## Al6Pd4RuCo in I4/mmm
HISS results
remark: doubtful: the cells may be in different spin or electronic states, so their differences needn't come from the stated change
cell volume per atom: 13.4 A^3/atom

## Ag2CuAl in P2/m
BEEF-vdW results
density of states within about 0.2 eV of the Fermi energy: 0.294 states/eV per atom
average Fermi velocity: 9.687 10⁵ m/s

## 1T-MnSe2, (0001) plane strained biaxially by +2.25%
rVV10 results
density of states within about 0.2 eV of the Fermi energy: 0.488 states/eV per atom
average Fermi velocity: 2.951 10⁵ m/s
spin polarization P close to the Fermi level: -6.09 %
largest local magnetic moment (spin contribution): 3.134 Bohr magnetons
strain-induced change in total energy: 4.829 meV atom⁻¹
average in-plane stress (tensile positive): 1.744 GPa
experiment: unstrained MnSe2 (cubic, Pa-3): ordered moment 5 μB (for Mn, 4.2 K)

## Zn2ScSbO6 in R3, +3.6% strain along the [0001] axis, no transverse cell relaxation
r²SCAN results
calculated minimum direct energy gap: 3.087 eV

## NaBa2AgBr6 in R3, at 0.5 GPa
GGA-PBEsol results
static εr: 7.5

## AgMgLiTe2 in I-4m2
r²SCAN results
calculated band-gap energy: 1.38 eV

## WBaAs3 in C2/m, 1.5 GPa
PET-OMAD-S (machine-learned potential) results
remark: without LO-TO splitting
top zone-centre optical mode: 288 cm⁻¹

## CuNaF6 in R-3m, 1.5 GPa
r²SCAN results
cell volume per atom: 11.4 A^3/atom

## CdMg4S5 in R3m
TM results
cell volume per atom: 22.9 A^3/atom

## CdHg2Te3 in Cmc21
GGA-PBEsol results
bulk modulus B: 41 GPa

## Al6PAs2Sb3 in P3m1, (0001) plane strained biaxially by -0.75%
GGA-PBEsol results
remark: without LO-TO splitting
top zone-centre optical mode: 418 cm⁻¹

## Ga5ZnLu in P4/mmm
HISS results
cell volume per atom: 18.4 A^3/atom

## Ge3Si in Pmma, (010) plane strained biaxially by +3%
GGA-PBEsol results
strain-induced change in total energy: 18.66 meV atom⁻¹
average in-plane stress (tensile positive): 4.540 GPa

## CuMgF4 in P21/c
r²SCAN results
remark: without LO-TO splitting
top zone-centre optical mode: 554 cm⁻¹

## NiAs-type SnIr in P63/mmc, 3 GPa
PET-OMat-S (machine-learned potential) results
cell volume per atom: 19.5 A^3/atom
experiment: SnIr (P63/mmc) at ambient pressure: volume 19.05 Å³/atom (diffraction)

## ZnMn3O4 in P-43m
PBEsol+SOC results
remark: not the ground state
total magnetic moment per atom: 1.87 μB/atom

## Cd4SSe3 in R3m
TASK results
calculated band-gap energy: 2.02 eV

## In2BaO4 in P6322
MACE-MPA-0 (machine-learned potential) results
ΔHf: -1.87 eV atom⁻¹

## WHfSi in Fmmm
r²SCAN results
cell volume per atom: 16.0 A^3/atom

## Ga2Ni2Ba in I4/mmm
vdW-DF-cx results
remark: doubtful: it relaxed to a cell whose proportions differ from the given one's by over 8%
density of states within about 0.2 eV of the Fermi energy: 0.701 states/eV per atom

## ZnCdGeS4 in I-4
DFT-LDA results
cell volume per atom: 20.7 A^3/atom

## CuBaGe2 in R-3m, using the BaPdGe2 cell parameters
r²SCAN results
remark: doubtful
basal-plane ρe-ph at 300 K: 100.2 micro-ohm cm
300 K lattice-scattering resistivity along c: 178.0 micro-ohm cm
electron-phonon coupling constant λ: 2.189
electronic mean free path at T = 300 K: 1.820 nm

## CuLaP in P63/mmc
sX-LDA results
remark: doubtful: the average over energy may be far from the value at the Fermi level itself, and can even change the other way
density of states within about 0.2 eV of the Fermi energy: 0.668 states/eV per atom

## Hf2In in P63/mmc
PET-OMAD-S (machine-learned potential) results
cell volume per atom: 21.1 A^3/atom